Calculated properties

B2NP(11-20) surface (R3m), slab thickness = 5.8 Å by r²SCAN → surface energy per unit area -0.1 J m⁻²
LaIrSi3(1 0 0) surface (I4mm), slab thickness = 6.4 Å by PBE → E_vac − E_F 4.0 eV
AlBNAs (Cm) by PET-MAD-S 1.6 (machine-learned potential) → E_f -0.4 eV atom⁻¹
titanium monosilicide (TiSi) (Cmmm), Sb substitutional on Si (Sb_Si), substituted fraction x = 1/16 by PBEsol → substitutional energy 1.1 eV
CrAu3(1 1 1) surface (Pm-3m), slab thickness = 4.7 Å by r²SCAN (remark: doubtful: it includes the strain energy of another functional's geometry) → surface energy per unit area 0.9 J m⁻²
GeC2Si3N8 (Pm) by PBEsol (remark: doubtful: the cell and its end members may not have kept one structure) → Ge3Si3N8–C3Si3N8 mixing energy (Pm endmembers as reference) -39.70 meV atom⁻¹
Ni6InAs (P4/mmm), Al substituting for In, 1 in 4 by LDA (remark: doubtful: it includes the strain energy of another functional's geometry) → substitutional energy -1.5 eV
indium (In), (001) film, ~9 Å thick, outermost In replaced by Au by PBE → E_vac − E_F 4.2 eV
TiSi3C4 (R3m), neutral Cu interstitial (Cu_i), 32-atom host supercell, chemical potentials taken from the elemental phases by SCAN (remark: doubtful: it includes the strain energy of another functional's geometry) → E_f 3.1 eV
Ga3Sb2P(0 1 0) surface (Imm2), slab thickness = 6.2 Å by PBEsol → surface energy per unit area 0.6 J m⁻²
aluminum antimonide (AlSb) (I-4m2), (1 0 0)-oriented surface, slab thickness = 8.2 Å by r²SCAN (remark: doubtful: it includes the strain energy of another functional's geometry) → surface energy per unit area 0.6 J m⁻²
CaAlAs(11-20) surface (P3m1), slab thickness = 5.9 Å by LDA → CBM depth below vacuum 3.5 eV
AgP2BiSe6 (R-3) by PBE+D3(BJ) → average volume per atom 25 A^3/atom; vs measured: volume 25.30 Å³/atom (293 K, diffraction)
AlCu (P4/mmm) by PBEsol → average volume per atom 13 A^3/atom; vs measured: AlCu (C2/m): volume 14.03 Å³/atom (diffraction)
BN (Cmc21), C substituting for N, under +1.6% of biaxial strain in the (11-20) plane, 1 in 16 by PBEsol → computed largest gap near E_F 4.397 eV, computed ε(lowest unoccupied) − ε(highest occupied) 0.000 eV; vs measured: undoped BN (phase not stated): band gap 6.0 eV
Ti2V2GeSi7 (C2) by SevenNet-0 (machine-learned potential) → E_f -0.5 eV atom⁻¹
2H-copper aluminum oxide, (0001) biaxial strain, ε_∥ = -1% by PBEsol → a-axis length 2.821 Å, c-axis lattice parameter 11.32 Å; vs measured: unstrained CuAlO2 (delafossite, 2H, P63/mmc): a = 2.863, c = 11.314 Å
CaMnSi(1 0 0) surface (P4/nmm), slab thickness = 3.9 Å by RPBE → E_vac − E_F 1.7 eV
cesium hexafluorobismuthate (CsBiF6) (R-3), (11-20)-oriented surface, slab thickness = 4.1 Å by PBE+D3(BJ) → VBM depth below vacuum 9.4 eV
CaF2-type cobalt disilicide by PBE → mean density of states in a window of roughly ±0.2 eV centred on E_F 0.347 states/eV per atom, average Fermi velocity 7.361 10⁵ m/s
CsCl-type PdMn by r²SCAN → mean density of states in a window of roughly ±0.4 eV centred on E_F 0.468 states/eV per atom, max. atomic spin moment m_s 4.177 Bohr magnetons; vs measured: PdMn (P4/mmm): ordered moment 4.4 μB (for Mn, neutron diffraction)
alpha′-CoFe by AM05 → max. atomic spin moment m_s 2.724 Bohr magnetons; vs measured: ordered moment 2.9 μB (for Fe, ordered alloy, neutron diffraction and magnetometer)
MoGeC2 (P3m1) by r²SCAN (remark: doubtful: it includes the strain energy of another functional's geometry) → E_f 0.5 eV atom⁻¹
MoSeTe (Pm), Sb substituting for Te (site 3 of 4), 25% Sb by optB88-vdW → mean density of states in a window of roughly ±0.4 eV centred on E_F 0.449 states/eV per atom
α-magnesium sulfate, neutral vacancy on the O sublattice (V_O) (3-fold site), 36 atoms per supercell by r²SCAN → average nearest-neighbor outward relaxation at the defect site -0.119 Å, maximum change in position of a host atom 0.195 Å
Al2TaNbO8 (Pnc2), neutral vacancy on the Al sublattice (V_Al) (site 2 of 2), 48-atom host supercell, chemical potentials taken from the elemental phases by r²SCAN → E_f 12.8 eV
vanadium diselenide (VSe2) (P-3m1), Cl substitutional on Se (Cl_Se), 1-in-16 doping, with +1.5% equibiaxial strain parallel to (0001) by SevenNet-l3i5 (machine-learned potential) (remark: doubtful: it includes the strain energy of another functional's geometry) → substitutional energy -0.8 eV
α-quartz SiO2 (P3221), (0001) surface, 5.5 Å film by PBEsol → VBM depth below vacuum 8.3 eV; vs measured: SiO2 (amorphous): ionisation energy 9.4 eV
In2GaSb2As (Imm2) by PBEsol → E_f -0.1 eV atom⁻¹
beta-Si3N4 (P63/m) by PBEsol → average volume per atom 10 A^3/atom; vs measured: volume 10.42 Å³/atom (diffraction)
Al6AsPN4 (Cm) by BLYP → conduction-band effective mass 0.38 m₀
Ba2PtAuAs2 (P-6m2) by SevenNet-0 (machine-learned potential) → frequency of the lowest Γ-point optical mode (negative values denote imaginary frequencies) 38.30 cm^-1